compound & symmetry & system & theory & remark & result & measured \\
\hline
rhombohedral Ge3Sb4 & #166 & - & rev-vdW-DF2 & - & calculated band gap 0.00 eV & - \\
tetragonal MgGa2SiP4(001) slab & #121 & - & DFT (r2SCAN) & - & surface energy 1.10 J/m2 & - \\
cubic germanium telluride & #198 & - & r²SCAN+rVV10 & - & shear modulus 27 GPa; Young's modulus 59 GPa & GeTe (R3m): shear modulus 20 GPa (resonant ultrasound spectroscopy at room temperature), Young's modulus 50.9 GPa (resonant ultrasound spectroscopy at room temperature) \\
orthorhombic CsGeSb & #62 & - & hybrid DFT (HSE06) & - & calculated band gap 2.27 eV & - \\
wilkmanite (trinickel tetraselenide) & #12 & - & r²SCAN+rVV10 & - & shear modulus 39 GPa; Young's modulus 101 GPa & - \\
W5B2C4 & P63/mmc & - & DFT (r2SCAN) & - & magnetic moment 0.00 μB/atom & - \\
orthorhombic zinc telluride & #63 & - & r²SCAN+rVV10 & - & spin polarisation of the current, negative for the minority spin 0.00 %; root-mean-square Fermi velocity 7.23 10⁵ m/s; lowest plasma frequency of any direction 2.65 eV; resistivity times mean free path 25.0 10⁻¹⁶ Ω m²; resistivity times mean free path, along the best axis 18.9 10⁻¹⁶ Ω m²; resistivity times mean free path, along the worst axis 55.5 10⁻¹⁶ Ω m² & - \\
tetragonal Sr2BiF2 & #139 & - & r²SCAN+rVV10 & - & volume 23.4 Å³/atom & - \\
hexagonal Sr3C6F5 & #187 & - & DFT (r2SCAN) & - & volume 12.1 Å³/atom & - \\
trigonal ordered Zr0.25Ti0.75Ta4N6(11-20) slab & #149 & - & DFT (r2SCAN) & - & surface energy 2.40 J/m2 & - \\
monoclinic Sr3Ca3HfSn5O18 & #11 & - & hybrid DFT (HSE06) & - & formation energy -2.41 eV/atom & - \\
rhombohedral Ge2TeI2 & #166 & carriers: both & hybrid DFT (HSE06) & - & electron mass in HSE06, in the lightest direction 0.26 mₑ; electron mass in HSE06, in the heaviest direction 13.93 mₑ; density-of-states mass of the electrons in HSE06 0.62 mₑ; assured density-of-states mass of the electrons in HSE06 0.62 mₑ; complexity factor of the electrons in HSE06 2; assured complexity factor of the electrons in HSE06 2 & - \\
CrTaO4 & P2/c & - & r²SCAN+U & - & calculated least direct gap 2.78 eV & CrTaO4 (alloy, P42/mnm): band gap 2.82 eV (UV-vis diffuse reflectance) \\
monoclinic Pt2SiS6 & #12 & - & r²SCAN+rVV10 & - & magnetic moment 0.00 μB/atom & - \\
rhombohedral Mg4NiO5 & #166 & temperature: 300 & r²SCAN+U & - & share of the heat-carrying phonons' scattering that is by four-phonon collisions at 300 K by the Boltzmann equation in r2SCAN+U 8.4 %; free path beyond which half of the heat is carried at 300 K by the Boltzmann equation in r2SCAN+U 17.7 nm; rise in the lattice thermal conductivity in r2SCAN+U at 300 K with one isotope of each element 9.0 % & - \\
orthorhombic K2MgSb & #63 & - & DFT (r2SCAN) & the magnetic order is undecided & largest atomic moment 0.11 μB; magnetisation 0.07 T; size of the spin polarisation at Fermi level 87 % & - \\